Computed values

SnSiO4 (Cmmm)
functional: PBEsol
lattice parameter a: 6.271 Å
b-axis lattice constant: 6.433 Å
cell parameter along the c axis: 2.955 Å
calculated density: 5.873 g cm⁻³
mean nearest-neighbour distance: 1.836 Å
shortest interatomic distance: 1.757 Å

Zn4S3Se (Pm)
functional: PBEsol
lattice parameter a: 6.286 Å
b-axis lattice constant: 3.828 Å
cell parameter along the c axis: 6.633 Å
angle β between the conventional lattice vectors a and c: 90.02 degrees

montroydite (HgO)
functional: r2SCAN+D3(BJ)
lattice parameter a: 6.640 Å
b-axis lattice constant: 5.528 Å
cell parameter along the c axis: 3.541 Å
expt.: a = 6.612, b = 5.52, c = 3.521 Å (on the paper's own axes)

HfSnO4 (Cmmm)
functional: PBEsol
lattice parameter a: 6.772 Å
b-axis lattice constant: 6.824 Å
cell parameter along the c axis: 3.197 Å
calculated density: 8.118 g cm⁻³
mean nearest-neighbour distance: 2.073 Å
avg. distance from Sn to its 6 NNs: 2.079 Å

PdPtTe2Se2 (P3m1)
functional: PBEsol
lattice parameter a: 3.909 Å
cell parameter along the c axis: 9.800 Å

Cs2AgInCl6 double perovskite (Fm-3m)
functional: PBEsol
lattice parameter a: 10.38 Å
calculated density: 4.160 g cm⁻³
mean nearest-neighbour distance: 2.773 Å
avg. distance from Cl to its 2 NNs: 2.596 Å
expt.: a = 10.47 Å (cubic double perovskite (elpasolite), 300 K, powder XRD)

Ge3Si (P6_3mc)
functional: PBE
lattice parameter a: 4.014 Å
cell parameter along the c axis: 13.15 Å

BiTaSe4 (P-6m2), Mg substituting for Bi, under -1.5% of biaxial strain in the (0001) plane, 1 in 4
functional: PBE+D3(BJ)
lattice parameter a: 3.503 Å
cell parameter along the c axis: 13.25 Å
⟨d⟩ from the doped site to its 6 NNs: 2.656 Å
volume change per atom: -0.344 %

rhombohedral BiFeO3 (R3c), Pb substituting for Bi, 1 in 6
functional: PBE
lattice parameter a: 5.602 Å
cell parameter along the c axis: 14.00 Å
⟨d⟩ from the doped site to its 6 NNs: 2.569 Å
volume change per atom: -1.029 %

Ga3Al5As4Sb4 (P3m1)
functional: PBEsol
lattice parameter a: 4.176 Å
cell parameter along the c axis: 27.52 Å

Mg2TiGeO6 (R3), Ta replacing Ti (TaTi), 1-in-4 replacement
functional: LDA
lattice parameter a: 5.012 Å
cell parameter along the c axis: 13.63 Å
⟨d⟩ from the doped site to its 6 NNs: 1.990 Å
volume change per atom: 1.714 %

beta-Si3N4
functional: PBE
lattice parameter a: 7.661 Å
cell parameter along the c axis: 2.925 Å
calculated density: 3.134 g cm⁻³
mean nearest-neighbour distance: 1.744 Å
shortest interatomic distance: 1.742 Å
expt.: a = 7.608, c = 2.91 Å (β), density = 3.1 g/cm³ (β, ceramic, hot-pressed)

NbWTi2O8 (Pm), F replacing O (FO) (site 7 of 8), 12.5% F doping
functional: PBEsol
lattice parameter a: 4.830 Å
b-axis lattice constant: 2.869 Å
cell parameter along the c axis: 9.637 Å
⟨d⟩ from the doped site to its 3 NNs: 2.148 Å
volume change per atom: 2.164 %

SnWS3Se (P3m1), As replacing Se (AsSe), doped at 1 in 4, biaxially strained by -1% in the (0001) plane
functional: PBE+D3(BJ)
lattice parameter a: 3.362 Å
cell parameter along the c axis: 11.90 Å
⟨d⟩ from the doped site to its 3 NNs: 2.582 Å
volume change per atom: -1.813 %

cubic Laves phase NbCr2
functional: PBEsol
lattice parameter a: 6.868 Å
expt.: a = 6.991 Å (polycrystal, powder X-ray diffraction)

MgZnSe2 (P3m1), Ga replacing Mg (GaMg), 5.56% Ga doping
functional: r2SCAN
lattice parameter a: 4.106 Å
cell parameter along the c axis: 6.731 Å
⟨d⟩ from the doped site to its 4 NNs: 2.539 Å
volume change per atom: 0.213 %